1. antifluorite magnesium stannide: MACE-MPA-0 (machine-learned potential) (remark: without LO-TO splitting) highest-frequency Γ mode without LO–TO splitting 199 cm⁻¹ [observed: highest zone-centre phonon 221 cm⁻¹ (antifluorite, ceramic, 300 K, Raman spectroscopy)]
2. B2 RuAl (Pm-3m): r²SCAN (remark: without LO-TO splitting) highest-frequency Γ mode without LO–TO splitting 323 cm⁻¹
3. BN (boron nitride) (F$\bar{4}$3m), +2.4% [110] uniaxial strain: non-SCC DFTB (tight binding) electron effective mass m* 0.52 m0
4. AgCuIn2 (P3m1): SevenNet-0 (machine-learned potential) (remark: without LO-TO splitting) highest-frequency Γ mode without LO–TO splitting 166 cm⁻¹
5. ScAlN2 (P4/nmm): MACE-MPA-0 (machine-learned potential) atomic volume 10.3 A^3/atom
6. AlN (aluminum nitride), (0001) in-plane biaxial strain of -1%: PET-OMat-S (machine-learned potential) κ$_l$,avg (300 K) 300.0 W/(m K), κ$_L$ (⊥ c, 300 K) 308.9 W/(m K), κ$_L$,c(300 K) 282.1 W/(m K), average lattice thermal conductivity of the isotopically pure crystal at room temperature 300.4 W/(m K) [observed: unstrained AlN (2H, P63mc): thermal conductivity 2.85 W/(cm K); unstrained AlN (P63mc): thermal conductivity 250 W/(m K) (ceramic); unstrained AlN (wurtzite, P63mc): thermal conductivity 180 W/(m K) (ceramic)]
7. ScC$_2$ (P6/mmm): r²SCAN N(E) within ~0.2 eV of E$_F$ 0.330 states/eV per atom, average Fermi velocity 6.716 10⁵ m/s
8. Ta2MoN3 (P-6m2): PBEsol elastic constant C$_{33}$ 760.0 GPa, elastic constant C$_{44}$ 170.8 GPa, ħω_p (directional average) 3.993 eV, ħω_p,ab 4.339 eV, bare c-axis plasma frequency ω$_p$,c 3.190 eV, ρ$_{0λ}$ averaged over transport directions 12.15 10⁻¹⁶ Ω m²
9. CuAl$_2$ (copper dialuminide) (Cmcm): PBEsol calculated density 4.554 g/cm^3, average distance from each atom to its closest neighbor 2.668 angstrom, a-axis length 3.781 angstrom, lattice constant b 11.62 angstrom, c-axis length 3.900 angstrom, avg. NN distance at the Cu site (12 neighbors) 2.718 angstrom [observed: CuAl2 (θ, I4/mcm): density 4.27 g/cm³]
10. B$_2$PN (Cm): AM05 (remark: doubtful) electron effective mass m* 0.43 m0
11. TaWSi$_4$ (Cmmm): PBE N(E) within ~0.2 eV of E$_F$ 0.229 states/eV per atom
12. Y$_3$ZrB$_8$ (P6/mmm): PET-OMAD-S (machine-learned potential) isotropic shear modulus μ (Hill approximation) 159.5 GPa, aggregate Young's modulus Y (VRH) 363.2 GPa, elastic constant C$_{11}$ 381.3 GPa, elastic constant C$_{12}$ 58.04 GPa, elastic constant C$_{13}$ 73.34 GPa, elastic constant C$_{33}$ 336.1 GPa
13. silver indium telluride chalcopyrite: PBEsol calculated density 6.014 g/cm^3, average distance from each atom to its closest neighbor 2.761 angstrom, a-axis length 6.429 angstrom, c-axis length 12.77 angstrom, avg. NN distance at the Ag site (4 neighbors) 2.745 angstrom [observed: density 6.12 g/cm³ (chalcopyrite, X-ray), a = 6.42, c = 12.59 Å (chalcopyrite, 298 K)]
14. NbWSi$_4$ (Cmmm): r²SCAN (remark: without LO-TO splitting) highest-frequency Γ mode without LO–TO splitting 402 cm⁻¹
15. InAlN2 (R-3m), -1% biaxial strain in the (0001) plane: PBEsol elastic constant C$_{33}$ 492.4 GPa, elastic constant C$_{44}$ 124.8 GPa, total energy per atom referenced to zero strain 3.456 meV atom⁻¹, mean biaxial stress (tension positive) -5.287 GPa, VRH Poisson's ratio 0.240, longitudinal wave speed c$_L$ in a polycrystal 7.841 km s⁻¹
16. AlB$_5$N$_6$ (P31m): PBEsol calculated electronic band gap 4.92 eV
17. AuIn2 (Fm-3m), -2% uniaxial strain along [110]: PBEsol room-temperature resistivity 7.6 μΩ·cm [observed: unstrained AuIn2 (Fm-3m): resistivity 6.3 μΩ cm (273 K)]
18. antifluorite potassium sulfide, pressurized to 4 GPa: PBEsol bulk elastic modulus 37 GPa
19. SnSi$_2$ (P3m1): PBE0 calculated direct band gap 1.376 eV
20. Ti2CN (P4/mmm): PBEsol bulk elastic modulus 286 GPa
21. cubic barium fluoride (Fm$\bar{3}$m), pressurized to 10 GPa: PBEsol+D3(BJ) atomic volume 16.8 A^3/atom [observed: BaF2 (Fm-3m) at ambient pressure: volume 19.86 Å³/atom (diffraction)]
22. Cu3Au-type Pt$_3$In: revPBE N(E) within ~0.2 eV of E$_F$ 0.791 states/eV per atom, average Fermi velocity 3.778 10⁵ m/s
23. alpha-calcium fluoride: WC electron effective mass m* 0.54 m0
24. Ga$_2$AlP$_3$ (I$\bar{4}$m2): PBEsol a-axis length 3.856 angstrom, c-axis length 16.32 angstrom, calculated density 3.550 g/cm^3, average distance from each atom to its closest neighbor 2.358 angstrom